Ga5P2As2Sb (space group R3m); evGW@r2SCAN; theoretical E_g^dir: 0.904 eV
Ag3NbSe2Te2 (space group Cmm2); HSE; theoretical E_g^dir: 2.238 eV; orientationally averaged effective hole mass (harmonic average): 0.519 m₀; G_H: 10.23 GPa; polycrystalline Young's modulus (Hill): 26.07 GPa; Voigt-Reuss-Hill Poisson ratio ν_VRH: 0.274; longitudinal sound velocity v_l (polycrystalline): 2.485 km/s
KSbSe2 (space group R-3m); HSE; theoretical E_g^dir: 1.708 eV
Li6AsBi (space group P-6m2); GGA-PBEsol; theoretical E_g^dir: 1.011 eV
Rb3SeO4H (space group P-43m), with the lattice vectors of Cs3SeO4H; HSE; theoretical E_g^dir: 4.723 eV
MgZnO2 (space group P-6m2), at 4 GPa; HSE; theoretical E_g^dir: 3.755 eV [lab value: MgZnO2 (alloy, P63mc): band gap 4.5 eV (film)]
TaNO (space group I4_1md), (001) biaxial strain, ε = -0.75%; BEEF-vdW; theoretical E_g^dir: 2.091 eV [lab value: unstrained TaNO (C2/m): smallest direct gap 2.59 eV (powder, optical)]
LiAgSe (space group Cmme); PBEsol+D3(BJ)+SOC; theoretical E_g^dir: 2.129 eV
β-sodium disulfide, (0001) biaxial strain, ε = +3%; GW (G0W0@PBE); theoretical E_g^dir: 3.086 eV
HfPbGe2O8 (space group C2/m), with the lattice vectors of HfSnGe2O8; SOGGA11-X; theoretical E_g^dir: 5.263 eV
CdZn5S4Se2 (space group P3m1); HSE; theoretical E_g^dir: 2.502 eV
La2O2Se (lanthanum oxyselenide) (space group P-3m1), at 1 GPa; GGA-PBEsol; theoretical E_g^dir: 2.512 eV
TaO2H (space group R3m); GW (G0W0@HSE06); theoretical E_g^dir: 5.219 eV
In2Ga2S3Se (space group R3m), (0001) biaxial strain, ε = +2%; r2SCAN0; theoretical E_g^dir: 2.162 eV
Ag2CdZrS4 (space group I-42m); r²SCAN; theoretical E_g^dir: 1.808 eV
MgZn4Se3Te2 (space group R3m), (0001) biaxial strain, ε = +2%; RS-DDH+SOC; theoretical E_g^dir: 1.345 eV
InGa2AlP4 (space group R3m), on the lattice of InGa2AlAs4; MS2; theoretical E_g^dir: 0.963 eV
GeS2 (germanium disulfide) (space group Ibam), with the lattice vectors of SiS2; DD-r2SCANH; theoretical E_g^dir: 3.888 eV
MgCdZnSe3 (space group P3m1); r²SCAN; theoretical E_g^dir: 1.591 eV
ZnMoN2 (space group P63mc); HSE (remark: doubtful); theoretical E_g^dir: 2.034 eV
In5P4Sb (space group I-4m2), (001) biaxial strain, ε = -2%; HSE; theoretical E_g^dir: 0.717 eV
Sr2Sn (space group Fm-3m), at 2 GPa; r2SCANh; theoretical E_g^dir: 1.008 eV
Mg2Si (magnesium silicide) (space group Fm-3m), (001) biaxial strain, ε = +2%; LC-ωPBE; theoretical E_g^dir: 6.593 eV [lab value: unstrained Mg2Si (Fm-3m): smallest direct gap 2.17 eV (roughly, at 77 K, by reflectivity)]
SnGe3SeTe3 (space group Pm); rVV10; theoretical E_g^dir: 0.487 eV
Al2PSb (space group P-4m2), -1% biaxial strain in the (110) plane; GGA-PBEsol; theoretical E_g^dir: 0.480 eV
TlMgYCl6 (space group P312); r²SCAN; theoretical E_g^dir: 5.017 eV
TiSiC2 (space group R3m), +1% strain along [0001], no Poisson relaxation; HSE; theoretical E_g^dir: 2.163 eV
Hf2S3Se (space group Pm), (100) biaxial strain, ε = -2.25%; rVV10; theoretical E_g^dir: 0.701 eV
Ge5SSe2Te2 (space group R3m), +1% biaxial strain in the (0001) plane; HSE; theoretical E_g^dir: 0.845 eV; energy relative to the unstrained structure: 1.477 meV per atom; average of the two in-plane principal stresses (tension taken as positive): 0.968 GPa
AlPS4 (aluminum thiophosphate) (space group I-4), (001) biaxial strain, ε = -1%; TASK; theoretical E_g^dir: 3.689 eV
CdP2 (cadmium diphosphide) (space group Pna2_1); HSE; theoretical E_g^dir: 2.470 eV [lab value: CdP2 (P43212): band gap 2.02 eV (single crystal, 293 K)]
SrLaAgSe3 (space group Cmcm); HSE; theoretical E_g^dir: 2.582 eV; orientationally averaged effective hole mass (harmonic average): 0.669 m₀